Crystal  Space group  System  Theory  Remark  Result  measured
PtPd3Ni4  I4/mmm  -  optB86b-vdW  -  net spin moment 0.52 Bohr magnetons per atom  -
Ca1 Ir1 O8 Ti2  Cmmm, #65  neutral iridium antisite on the titanium site, cell size N<sub>atoms</sub> = 24  LAK  -  average DOS within approximately ±0.4 eV of the Fermi level 0.390 states/eV per atom  -
Al4 Co6 Cu1 Ni1  I4/mmm, #139  -  LDA  -  net spin moment 0.24 Bohr magnetons per atom  -
Ni3Sn-type Ni<sub>3</sub>In  -  copper substituting for nickel, on 1 of 18 sublattice sites  r2SCAN  doubtful  substitution energy E<sub>sub</sub> 0.03 eV  -
PbFCl-type LaSF  -  selenium substituting for sulfur, on 1 of 8 sublattice sites  PBEsol0  -  computed widest band gap in the vicinity of the Fermi level 2.852 eV; computed HOMO-LUMO energy gap ΔE<sub>HL</sub> 2.852 eV  undoped LaSF (P4/nmm): band gap = 2.8 eV (optical absorption edge)
beta-CoGa  -  -  OFR2  -  average DOS within approximately ±0.4 eV of the Fermi level 0.618 states/eV per atom  -
Pt1 Te1 Y2  -  (11-20) film, thickness: approx. 10 Å, indexing: ordered cell  r2SCAN  -  workfunction 3.37 eV  -
C3 N6 Y2  R-3c, #167  indium substituting for yttrium, on 1 of 8 sublattice sites  r2SCAN  -  substitution energy E<sub>sub</sub> 5.08 eV  -
AgCu4  P4/mmm  (110) surface, 7.6 Å film  r2SCAN+SOC  doubtful: it includes the strain energy of another functional's geometry  specific surface energy 1.48 J m⁻²  -
KNaTa2O6  Amm2  neutral Na-on-K antisite, 40-atom cell  HSE06  -  computed widest band gap in the vicinity of the Fermi level 3.766 eV; computed HOMO-LUMO energy gap ΔE<sub>HL</sub> 3.766 eV  -
La2Pd3Ga4Sn  P-4m2  neutral H interstitial, 30-atom cell  HSE06  -  average DOS within approximately ±0.4 eV of the Fermi level 0.401 states/eV per atom  -
Au2 Ca1 Mg2  P4/mmm, #123  neutral magnesium antisite on the gold site, 30-atom cell, chemical potentials of the pure elements  PET-OMat-S (machine-learned potential)  -  formation energy E<sub>f</sub> 1.44 eV  -
Al5 In1 N8 Sc2  Pm, #6  neutral vacancy on the nitrogen sublattice (site 4 of 8), cell size N<sub>atoms</sub> = 32  r2SCAN  doubtful  M<sub>tot</sub> per cell 0.500 Bohr magnetons; highest spin moment of any atom 0.070 Bohr magnetons  -
Ca1 O3 Sn1(110) slab  Cmcm, #63  slab thickness = 9.0 Å  r2SCAN+D3(BJ)-ATM  -  CBM depth below vacuum 3.77 eV  -
Bi4 Rh1  P4/nbm, #125  -  PBEsol  -  bulk elastic modulus 70 GPa  -
In1 Te4 Y5(001) slab  I4/m, #87  slab thickness = 9.1 Å  r2SCAN  -  mean distance to the closest neighbouring atom 3.005 Å; extent of the slab's atomic coordinates along the surface normal 6.506 Å; minimum distance between any two atoms 2.882 Å  -
As3 Ga1 In5 Sb3  Cm, #8  neutral vacancy on the indium sublattice (site 4 of 5), 36-atom cell, chemical potentials of the pure elements  PBEsol  -  formation energy E<sub>f</sub> 2.40 eV  -
Co1 O3 Te1  Pnma, #62  -  rev-vdW-DF2  not the ground state; doubtful: it includes the strain energy of another functional's geometry  formation enthalpy -0.98 eV per atom  -
stannite Cu2HgSnSe4  I-42m  Ru substituting for Sn, 1 in 5  PET-OMat-S (machine-learned potential)  -  substitution energy E<sub>sub</sub> 1.73 eV  -
CuBSe2  C2/m  As substituting for Se (4-fold site), 1 in 16  PBEsol  -  substitution energy E<sub>sub</sub> 1.09 eV  -
Nb1 Pd2 Pt5  I4/mmm, #139  neutral niobium antisite on the palladium site, cell size N<sub>atoms</sub> = 32  OFR2  -  average DOS within approximately ±0.4 eV of the Fermi level 0.778 states/eV per atom  -
Hf1 Te4(110) slab  P4/mcc, #124  slab thickness = 18.4 Å  WC  -  workfunction 4.29 eV  -
Ag1 Sc1 Sn1  P6<sub>3</sub>mc, #186  -  TASK  -  average DOS within approximately ±0.2 eV of the Fermi level 0.167 states/eV per atom  -
Al2 Se4 Te1  I4/m, #87  -  LDA  doubtful: it includes the strain energy of another functional's geometry  formation enthalpy -0.59 eV per atom  -